DFT results

Ti2Ir13Rh in Amm2, far pair | optB88-vdW (remark: doubtful: it includes the strain energy of another functional's geometry) | pair binding energy (negative = bound) 0.088 eV
Zr3CoNi2Al3 in P-62m | PBEsol | average DOS within approximately ±0.2 eV of the Fermi level 0.711 states/eV per atom | arithmetic mean of the Voigt and Reuss shear moduli 53.52 GPa | VRH Young's modulus 143.5 GPa | C11 224.7 GPa | C12 89.28 GPa | C13 139.4 GPa
Zr3Ag3S8 in R-3m | PBEsol | average DOS within approximately ±0.4 eV of the Fermi level 0.278 states/eV per atom
SrSnTeO6 in P312, (11-20) surface plane, 5.3 Å film | HISS+SOC | calculated energy gap 4.61 eV
TiNb2CN2 in I4/mmm, (110) surface plane, 6.5 Å film | MACE-MPA-0 (machine-learned potential) | specific surface energy 1.41 J/m2
RuRhPtAl3 in Amm2 | r2SCAN-L | average DOS within approximately ±0.4 eV of the Fermi level 0.235 states/eV per atom
InSbSe3 in Cmc21, sheet, 2 layers | SCAN | conduction-band effective mass 0.32 m_0
ZrMoWO8 in Cc | r2SCAN | volumetric mass density 5.769 g/cc | ⟨dNN⟩ 1.837 Å | unit-cell edge length a 11.64 Å | lattice constant b 7.796 Å | lattice constant c 7.494 Å | cell angle beta (conventional cell) 122.3 degrees
CrPSe4 in P-1, point defect V_Se⁰ (site 2 of 4), 36-atom cell | r2SCAN+rVV10 | total magnetic moment per cell 18 μ_B | largest local magnetic moment (spin contribution) 3.070 μ_B
Ru2Rh9Pt in P4/mmm, neutral Rh vacancy (site 4 of 4), 48-atom cell | r2SCAN | average DOS within approximately ±0.4 eV of the Fermi level 1.201 states/eV per atom
α-yttrium sulfofluoride, point defect As_S, 1 in 8 | r2SCAN (remark: doubtful) | calculated largest energy gap near the Fermi level 0.454 eV
Sc3Zr3MnSb2 in P-62m, point defect V_Sb⁰, 27-atom cell, from the pure elements | PET-OMat-S (machine-learned potential) | formation energy E_f 3.57 eV
MgZr2, film, in (10-11) orientation,, about 14 Å thick, with Cd for the outermost Mg | HSE06 | WF 3.97 eV
MgY2Sc, film, in (110) orientation,, about 7 Å thick, with Al for the outermost Mg | mBEEF | average DOS within approximately ±0.2 eV of the Fermi level 1.251 states/eV per atom
CaNi3O4 in Pm-3n, point defect V_Ni⁰, 32-atom cell | HSE06 | total magnetic moment per cell 2 μ_B | largest local magnetic moment (spin contribution) 0.293 μ_B
CdZnSSe in Pmn2_1, (100) surface plane, 6.1 Å film | PBEsol+D3(BJ) | calculated energy gap 2.27 eV; vs measured: Cd0.5Zn0.5S0.5Se0.5 (wurtzite, P63mc): band gap = 2.43 eV (film, 300 K, optical transmission)
SrRuOsO6 in P312, (11-20) surface plane, 7.9 Å film | r2SCAN (remark: doubtful) | E_vac − E_CBM 5.03 eV
Sr2PdZn in R3m, (11-20) surface plane, 4.4 Å film | HSE06 | average DOS within approximately ±0.2 eV of the Fermi level 0.346 states/eV per atom
La2Ir4Sn3Ge in P-4m2, neutral Sn-on-Ir antisite (site 1 of 3), 30-atom cell | PBEsol | average DOS within approximately ±0.4 eV of the Fermi level 0.583 states/eV per atom
ZnGa2S2Te2 in P1, point defect Ga_Zn⁰, 35-atom cell | BEEF-vdW | calculated largest energy gap near the Fermi level 1.222 eV | calculated gap between the highest occupied and lowest unoccupied levels 0.000 eV
Zr3W3N4 in C2, (100) surface, 3.9 Å film | HSE12s (remark: doubtful: it includes the strain energy of another functional's geometry) | specific surface energy 2.26 J/m2
Sc4InSnC2 in P-6m2 | r2SCAN | average DOS within approximately ±0.2 eV of the Fermi level 0.319 states/eV per atom
CoPt2Cu in R3m, (11-20) surface plane, 4.0 Å film | HSE06 | largest local magnetic moment (spin contribution) 2.294 μ_B
Sr2ZnAl3 in Cm, (010) surface, 9.4 Å film | OFR2 | WF 3.36 eV
KAlSiO4 in I-4 | HSE06 | unit-cell edge length a 5.339 Å | lattice constant c 7.618 Å
monoclinic wolframite scandium orthoniobate | GW (G₀W₀@r2SCAN) | calculated largest energy gap near the Fermi level 5.277 eV | calculated gap between the highest occupied and lowest unoccupied levels 5.277 eV; vs measured: band gap = 4.8 eV (monoclinic wolframite-type, powder, UV-vis diffuse reflectance)
ZrNi12 in I4/mmm, point defect Zr_Ni⁰ (10-fold site), 26-atom cell | r2SCAN | average outward displacement of the defect's nearest neighbors 0.098 Å | maximum change in position of a host atom 0.179 Å
Ba2Pd4CuSn3 in P-4m2, Sr substituting for Ba, 1 in 8 | HISS | average DOS within approximately ±0.4 eV of the Fermi level 0.446 states/eV per atom
FeCo4Ge, (100) film, about 15 Å thick (on the ordered crystal's own axes), with Ni for the outermost Co | HISS (remark: doubtful: the cells may be in different spin or electronic states, so their differences needn't come from the stated change) | average DOS within approximately ±0.2 eV of the Fermi level 0.119 states/eV per atom | spin polarization near EF 79.79 % | largest local magnetic moment (spin contribution) 3.161 μ_B
YPt4Ga2Al in R-3m, point defect In_Al, 1 in 4 | PBEsol | average DOS within approximately ±0.4 eV of the Fermi level 0.306 states/eV per atom
Hf4NiGe in I422, (100) surface plane, 9.7 Å film | HSE06 (remark: doubtful: it includes the strain energy of another functional's geometry) | specific surface energy 2.23 J/m2
Ba5CrN5 in C2/m, point defect Si_N (site 1 of 3), 1 in 20 | PBEsol | ΔE_sub 2.32 eV